Q: What does r²SCAN give for As2 Pa1 in #129?
A: The net magnetic moment is 0.00 μB/atom.

Q: What does PBEsol, at 300 K with vibrations give for Cu3 Ho5 Ru2 in #166?
A: The volume at 300 K with vibrations by PBEsol is 19.20 Å³ per atom.

Task: estimate the r²SCAN result for Al2 O6 Sr1 Th1 in #155.
Answer: formation energy -3.53 eV/atom

Q: What does HSE06, on the structure from r2SCAN give for β-copper(I) thiocyanate in #186?
A: The electronic permittivity in HSE06 is 4.02.

Q: What does r²SCAN give for Cu3 S5 Zn2 in #194?
A: The formation energy is -0.54 eV/atom.

Q: What does r2SCAN, of the electrons alone, at long wavelengths give for Ge1 Na1 O5 Ta1 in #15?
A: The birefringence is 0.152 and the refractive index is 1.927.

Task: estimate the PBEsol result for Ca1 Li1 Sb1 in #186.
Answer: formation energy -0.95 eV/atom

Q: What does r2SCAN+rVV10 give for LuCuSe2 in P3m1?
A: The shear modulus is 32 GPa and the Young's modulus is 83 GPa.

Q: What does r²SCAN give for Ba3Ge2C6H3 in P-6m2?
A: The net magnetic moment is 0.00 μB/atom.

Task: estimate the PBEsol result for N1 Re3 in #187.
Answer: ratio of the highest to the lowest resistivity by direction 1.61, phonon-limited resistivity at 300 K along the best direction 9.88 μΩ cm and resistivity at 300 K of a square wire 8 nm wide 13.5 μΩ cm

Q: What does r²SCAN give for NaTi2O2N in P-3m1?
A: The formation energy is -2.49 eV/atom.

Q: What does r²SCAN give for NaHoIn6 in P4/mmm?
A: The density is 7.44 g/cm³, the energy above competing phases is 33 meV/atom and the states at Fermi level is 0.40 per eV per atom.

Q: What does PBEsol, Reuss's bound at 300 K give for SmCo2B2 in I4/mmm?
A: The Reuss bulk modulus at 300 K by PBEsol is 145 GPa.

Task: estimate the PBEsol result for the (110) facet of Ga1 Nb6 Te1 in #200.
Answer: surface energy 2.11 J/m2

Task: estimate the PBEsol result for Al1 Ge1 Mg1 in #129.
Answer: density 3.66 g/cm³ and states at Fermi level 0.36 per eV per atom

Q: What does PBEsol give for Mg1 Po2 Sb1 Y2 in #164?
A: The phonon-limited resistivity at 300 K along the best direction is 30.26 μΩ cm, the ratio of the highest to the lowest resistivity by direction is 1.46, the phonon-limited resistivity at 77 K by Ziman's formula is 6.52 μΩ cm, the rise of the phonon-limited resistivity with temperature at 300 K is 0.35 % per K, the Drude lifetime of the electrons at 300 K is 18.1 fs and the plasma energy in PBEsol is 2.83 eV.

Q: What does HSE06 give for GaSn2TaO6 in R3?
A: The formation energy is -1.99 eV/atom.

Q: What does r2SCAN+rVV10 give for As2 Cd1 K1 La1 in #36?
A: The volume is 28.5 Å³/atom.

Q: What does r2SCAN+rVV10 give for Ag3 As2 Na2 Rb1 in #166?
A: The volume is 24.3 Å³/atom.

Q: What does PBE with spin-orbit coupling, by independent particles and with the shift to HSE06's gap, where absorption reaches 1 per μm give for TlLu(SO4)2 in R-3 (gap: HSE06, wavelength: 589, thickness: 500) (remark: by direct transitions alone, 0.61 eV above the indirect gap)?
A: The photon energy at which absorption reaches 1 per μm with spin-orbit coupling is 6.74 eV.

Task: estimate the r²SCAN result for Li1 Pd2 Sn1 in #225.
Answer: volume 15.6 Å³/atom
Experimentally, Li1 Pd2 Sn1 (Fm-3m) has a volume of 15.36 Å³/atom (diffraction).

Task: estimate the r2SCAN+rVV10 result for Be2 Cl6 Mg1 in #5.
Answer: formation energy -1.84 eV/atom

Task: estimate the PBEsol, harmonic result for Rh2BeH2 in I4/mmm (element: H).
Answer: lowest optical phonon at Γ (negative if imaginary) by PBEsol 96 cm⁻¹, highest phonon at Γ without the LO shift by PBEsol 899 cm⁻¹, lowest phonon among the waves that double the cell (negative if imaginary) by PBEsol 65 cm⁻¹, most imaginary phonon (negative, or 0 if there is none) by PBEsol 0 cm⁻¹, top of the phonon spectrum by PBEsol 913 cm⁻¹ and mean phonon frequency by PBEsol 393 cm⁻¹

Q: What does r²SCAN give for La2CdO2Se2 in P42/nmc?
A: The electronic permittivity by r2SCAN is 5.93.